[LDA] Sn2GeSeTe2 in P3m1, no. 156: volume = 27.4 Å3/atom
[PBE] Fe3Ag2Co3Ga2 in P4mm, no. 99: volume = 13.5 Å3/atom
[PBEsol] ordered Ta0.5Nb0.5C in Pm, no. 6: volume = 11.8 Å3/atom
[r2SCAN] ReMoO6 in P4mm, no. 99: volume = 13.5 Å3/atom
[PBE] InGa3Al2Sb6 in P3m1: volume = 31.2 Å3/atom
[PBEsol] ordered Hf0.5Ti0.5O2 in C2/m, no. 12, biaxial ε_∥ = +0.8%, (001) plane: volume = 12.6 Å3/atom
[PBEsol] Ga3V3N8 in Pm, no. 6, +3% strain applied along the [001] axis: volume = 12.6 Å3/atom
[r2SCAN+SOC] LaRu3Si2 in P6/mmm, no. 191, +1.5% strain applied along the [0001] axis (remark: doubtful: it relaxed to a cell whose proportions differ from the given one's by over 8%): volume = 16.7 Å3/atom [experimental value: unstrained LaRu3Si2 (P63/m): volume 16.55 Å³/atom (diffraction)]
[PET-OMat-S (machine-learned potential)] cubic NaTaO3 in Pm-3m, no. 221: volume = 12.6 Å3/atom [experimental value: volume 12.15 Å³/atom (diffraction)]
[MACE-MPA-0 (machine-learned potential)] smithsonite (ZnCO3) in R-3c, at 5 GPa: volume = 9.5 Å3/atom [experimental value: ZnCO3 (R-3c) at ambient pressure: volume 9.39 Å³/atom (diffraction)]
[PBEsol] hexagonal CdS, +1.2% strain applied along the [0001] axis: volume = 24.8 Å3/atom [experimental value: unstrained CdS (P63mc): volume 25.12 Å³/atom (diffraction)]
[LDA] ordered Sn0.25Ge0.75 in P3m1, no. 156, biaxial ε_∥ = -0.8%, (0001) plane: volume = 24.2 Å3/atom
[rev-vdW-DF2] Sn2GeSe3 in P-3m1, -0.75% biaxial strain in the (0001) plane: volume = 26.4 Å3/atom
[PBE] YGaN2 in R-3m, no. 166: volume = 12.2 Å3/atom
[PBEsol] Pb2HfNbO6 in I4mm, no. 107: volume = 13.7 Å3/atom
[PBE] FePt2Ni9 in Cmmm, no. 65: volume = 11.9 Å3/atom